First-principles data

Crystal, Symmetry, Case, Method, Mean atomic volume [Å^3/atom], lab value
L12 CuAu3, -, "(110) biaxial strain, ε = +2%", HSE06, 17, unstrained CuAu3 (Pm-3m): volume = 15.76 Å³/atom (diffraction)
PbCdSeTe, P3m1, -, PET-OMat-S+D3(BJ) (machine-learned potential), 33, -